Simulation summary

aluminum molybdate [#60]
functional: HSE06
computed least direct gap: 5.48 eV
computed band gap with spin-orbit coupling: 5.42 eV
density: 3.39 g/cm³
energy above competing phases: -56 meV/atom

Sn2GeO6 [#136]
functional: HSE06
computed least direct gap: 2.94 eV
computed band gap with spin-orbit coupling: 2.94 eV

SrMg3O4 [#221]
functional: HSE06
computed least direct gap: 3.75 eV

magnesium metagermanate ilmenite
functional: HSE06
computed least direct gap: 6.14 eV
lab value: MgGeO3 (Pbca): optical gap 5.68 eV (polycrystal, 295 K, diffuse reflectance)

SrLuCuS3 [Cmcm]
functional: HSE06
computed least direct gap: 2.49 eV
computed band gap with spin-orbit coupling: 2.26 eV

Ca3Bi2Te6 [#166]
functional: HSE06
computed least direct gap: 1.35 eV
computed band gap with spin-orbit coupling: 0.25 eV

Mg7TeBr12 [#148]
functional: HSE06
computed least direct gap: 4.54 eV
computed band gap with spin-orbit coupling: 4.38 eV

RbInTe [#186]
functional: HSE06
computed least direct gap: 1.50 eV

Mg2GaSbO6 [R3]
functional: HSE06
computed least direct gap: 4.58 eV

CuIn3P2Te2 [#115]
functional: HSE06+D3
computed least direct gap: 0.98 eV
computed band gap with spin-orbit coupling: 0.81 eV
density: 5.62 g/cm³
energy above competing phases: 12 meV/atom

YBO2Se [#36]
functional: HSE06
computed least direct gap: 3.85 eV
computed band gap with spin-orbit coupling: 3.28 eV
density: 3.59 g/cm³
energy above competing phases: -12 meV/atom
lab value: band gap 3.45 eV (optical)

Rb2Bi4Se7 [#11]
functional: HSE06
computed least direct gap: 1.19 eV